Computed values

DFT-r2SCAN predicts that Y$_2$Co$_3$Ru (R$\bar{3}$m) has a largest atomic magnetic moment of 1.68 μ_B, a spontaneous magnetization of 0.53 T, a modulus of the electron spin polarization P(E$_F$) of 34 % and an energy gain of the FM state over the most stable alternative spin configuration of 40 meV per magnetic atom.
r2SCAN+rVV10 gives Mn$_7$As$_3$ (C2) a largest atomic magnetic moment of 4.06 μ_B, a spontaneous magnetization of 0.02 T, a modulus of the electron spin polarization P(E$_F$) of 6 % and an energy gain of the FM state over the most stable alternative spin configuration of -75 meV per magnetic atom.
DFT-r2SCAN gives CaIrO$_3$F (Pc) a largest atomic magnetic moment of 0.61 μ_B, a spontaneous magnetization of 0.00 T and an energy gain of the FM state over the most stable alternative spin configuration of -51 meV per magnetic atom.
DFT-r2SCAN gives Pt$_2$TcO$_6$ (P$\bar{3}$1m) a largest atomic magnetic moment of 1.56 μ_B, a spontaneous magnetization of 0.00 T and an energy gain of the FM state over the most stable alternative spin configuration of -45 meV per magnetic atom.
DFT-r2SCAN gives NiAs-type manganese monoselenide (P6$_3$/mmc) a largest atomic magnetic moment of 4.33 μ_B, a spontaneous magnetization of 0.00 T and an energy gain of the FM state over the most stable alternative spin configuration of -179 meV per magnetic atom.
r2SCANh predicts that CrNb$_9$O$_7$ (P4/mmm) (remark: the magnetic order is undecided) has a largest atomic magnetic moment of 2.31 μ_B, a spontaneous magnetization of 0.03 T and an energy gain of the FM state over the most stable alternative spin configuration of -31 meV per magnetic atom.
DFT-r2SCAN predicts that W3Ru3Cd (Cm) (remark: the magnetic order is undecided) has a largest atomic magnetic moment of 0.33 μ_B, a spontaneous magnetization of 0.01 T, a modulus of the electron spin polarization P(E$_F$) of 0.00 % and an energy gain of the FM state over the most stable alternative spin configuration of 0.0 meV per magnetic atom.
r2SCAN+U gives NiMo$_2$O$_6$ (Pbcn) a largest atomic magnetic moment of 1.68 μ_B, a spontaneous magnetization of 0.00 T and an energy gain of the FM state over the most stable alternative spin configuration of -13 meV per magnetic atom.
DFT-r2SCAN predicts that MoNi$_2$Cu (Pmmn) (remark: the magnetic order is undecided) has a largest atomic magnetic moment of 0.15 μ_B, a spontaneous magnetization of 0.11 T, a modulus of the electron spin polarization P(E$_F$) of 5 % and an energy gain of the FM state over the most stable alternative spin configuration of 1 meV per magnetic atom.
DFT-r2SCAN gives Au$_2$RuO$_5$ (Pbam) a largest atomic magnetic moment of 0.79 μ_B, a spontaneous magnetization of 0.00 T, a modulus of the electron spin polarization P(E$_F$) of 0.00 % and an energy gain of the FM state over the most stable alternative spin configuration of -16 meV per magnetic atom.
DFT-r2SCAN gives Ta$_2$MoFe$_6$ (P6$_3$mc) a largest atomic magnetic moment of 2.64 μ_B, a spontaneous magnetization of 1.38 T, a modulus of the electron spin polarization P(E$_F$) of 18 % and an energy gain of the FM state over the most stable alternative spin configuration of 9 meV per magnetic atom.
DFT-r2SCAN gives Lu$_3$Fe$_2$AlSi$_2$ (Cmcm) (remark: the magnetic order is undecided) a largest atomic magnetic moment of 2.29 μ_B, a spontaneous magnetization of 0.00 T, a modulus of the electron spin polarization P(E$_F$) of 0.00 % and an energy gain of the FM state over the most stable alternative spin configuration of -54.4 meV per magnetic atom.
r2SCAN+U gives NiTa2O6 (Pnnm) (remark: the magnetic order is undecided) a largest atomic magnetic moment of 1.71 μ_B, a spontaneous magnetization of 0.00 T and an energy gain of the FM state over the most stable alternative spin configuration of -0.2 meV per magnetic atom. Measurements on NiTa2O6 (P42/mnm) find an ordered moment of 1.6 μB (for Ni, 1.5 K, neutron powder diffraction).
DFT-r2SCAN predicts that LaCo (I4$_1$/amd) has a largest atomic magnetic moment of 1.47 μ_B, a spontaneous magnetization of 0.00 T, a modulus of the electron spin polarization P(E$_F$) of 0.00 % and an energy gain of the FM state over the most stable alternative spin configuration of -24 meV per magnetic atom.
DFT-r2SCAN predicts that Fe$_5$B$_{12}$N$_{12}$S$_5$ (C2/m) has a largest atomic magnetic moment of 2.76 μ_B, a spontaneous magnetization of 0.00 T and an energy gain of the FM state over the most stable alternative spin configuration of -354 meV per magnetic atom.
r2SCAN+rVV10 gives TcClF$_3$ (Cmm2) a largest atomic magnetic moment of 1.61 μ_B, a spontaneous magnetization of 0.00 T and an energy gain of the FM state over the most stable alternative spin configuration of -53 meV per magnetic atom.